First-principles data

crystal & symmetry & case & observed & theory & theoretical energy gap [eV] \\
\hline
GaGe & Imm2 & - & - & r²SCAN & 0.00 \\
TiMnSi & Pnma & no spin & - & r²SCAN & 0.00 \\
tetraphosphorus decasulfide (P$_{4}$S$_{10}$) & Cc & - & - & r2SCAN+D4 & 2.95 \\
MgScZrN$_{3}$ & Cmcm & - & - & HSE & 1.27 \\
ordered Cs$_{2}$SbI$_{0.5}$Br$_{0.5}$Cl$_{5}$ & P4/mmm & - & - & HSEsol & 0.79 \\
ScSnSbS$_{5}$ & P$\bar{1}$ & - & - & r2SCAN+rVV10 & 1.00 \\
RhSbS$_{3}$ & Pnma & - & - & vdW-DF3-opt2 & 0.51 \\
GdSbO3 & Pnma & - & - & HSE & 1.52 \\
Li$_{9}$ZnFe$_{10}$Se$_{12}$S$_{8}$ & I$\bar{4}$ & - & - & r2SCAN+rVV10 & 0.00 \\
K$_{3}$ZrSeBrF$_{4}$ & I4mm & - & - & HSE & 4.84 \\
AuTaO$_{4}$ & Pbcm & - & - & r²SCAN & 1.22 \\
K$_{4}$CdAsP & R3m & - & - & HSE & 1.34 \\
KBa$_{2}$RuNb$_{2}$O$_{9}$ & P6$_{3}$/mmc & - & - & r²SCAN & 0.00 \\
Cu$_{3}$InO$_{6}$ & Ia$\bar{3}$ & - & - & r²SCAN & 0.00 \\
Zn3MoO6 & P31m & - & - & HSE & 4.28 \\
HfIr$_{3}$B$_{2}$ & P6/mmm & - & - & r²SCAN & 0.00 \\
Fe6NiRh4Ga & I-4m2 & - & - & r²SCAN & 0.00 \\
Zn$_{3}$HfS$_{5}$ & Pm & - & - & r2SCAN+rVV10 & 1.73 \\
vanadium arsenide (VAs) & Cmcm & - & VAs (Pnma): band gap = 0 eV (metallic, no gap) & r²SCAN & 0.00 \\
Ni$_{4}$Bi$_{2}$S & P4/mmm & - & - & r2SCAN+rVV10 & 0.00 \\
ZnFeMoO$_{4}$ & Imma & - & - & r2SCAN+U & 1.34 \\
LiScP8 & P-1 & - & - & HSE & 0.47 \\
Mg4SnO5 & I4/m & - & - & r2SCAN+rVV10 & 2.02 \\
SrSb$_{2}$ & P2$_{1}$/m & - & - & HSE06 with spin-orbit coupling & 0.00 \\
FeF4 & P21/c & - & - & r²SCAN & 1.56 \\
SrCaAgF$_{5}$ & Pmmn & - & - & r²SCAN & 1.16 \\
Ge$_{2}$WO$_{7}$ & P2$_{1}$/c & - & - & r2SCAN+rVV10 & 1.95 \\
Ag$_{4}$CdFe$_{2}$SnO$_{8}$ & P2/c & - & - & HSE & 1.81 \\
Rh$_{2}$CCl$_{2}$ & P$\bar{3}$m1 & - & - & HSE & 0.00 \\
AgGaI$_{4}$ & I$\bar{4}$ & - & - & r²SCAN & 2.83 \\
Sr2MgAlN3 & P21 & - & - & r²SCAN & 2.37 \\
Au$_{3}$GaO$_{4}$ & Cmmm & - & - & HSE & 0.75 \\